At the SevenNet-l3i5 (machine-learned potential) level, beta-TaNO (P2₁/c) (+1% axial strain in the [100] direction) shows an E_strain of 0.862 meV atom⁻¹ and a uniaxial tensile stress (negative in compression) of 2.527 GPa.
At the GFN1-xTB (tight binding) level, beta-V2N (P-31m) (+1% uniaxial strain along [11-20]) shows a volume of 10 Å3/atom.
At the DFT-PBEsol level, Ca₂TiRuO₆ (P4/mmm) shows a mean density of states in a window of roughly ±0.2 eV centred on EF of 0.340 states/eV per atom and a spin polarization near EF of 1.69 %.
At the MACE-MPA-0 (machine-learned potential) level, Cs₂AgBiCl₆ (Fm3̄m) (with the lattice vectors of Cs₂AgInCl₆) (remark: without LO-TO splitting) shows a highest-frequency Γ mode without LO–TO splitting of 287 cm-1. Measurements on unstrained Cs2AgBiCl6 (Fm-3m) find a highest zone-centre phonon of 282 cm⁻¹ (powder, Raman).